compound	symmetry	system	method	volume per atom [Å³/atom]	experimental value
MoReS4	P-3m1	under 2 GPa pressure	PBE+D3(BJ)	16.5	-
Ta2Nb2VN5	Imm2	under 4 GPa pressure	DFT-PBEsol	10.1	-
RuWCN	Pmm2	-	MACE-MPA-0 (machine-learned potential)	9.8	-
C3Si7	Imm2	-	DFT-PBEsol	13.5	-
Cs2SiCl2F4	I4/mmm	-	PET-MAD-S 1.6 (machine-learned potential)	22.8	-
Ta2O5	Cmmm	-	SevenNet-l3i5+D3(BJ) (machine-learned potential)	14.0	Ta2O5 (Pmmm): volume 12.73 Å³/atom (diffraction)
beta-InSe	P6_3/mmc	-	rev-vdW-DF2	30.6	-
SiZrO4	P-4m2	-	DFT-PBE	10.6	SiZrO4 (I41/amd): volume 10.91 Å³/atom (diffraction)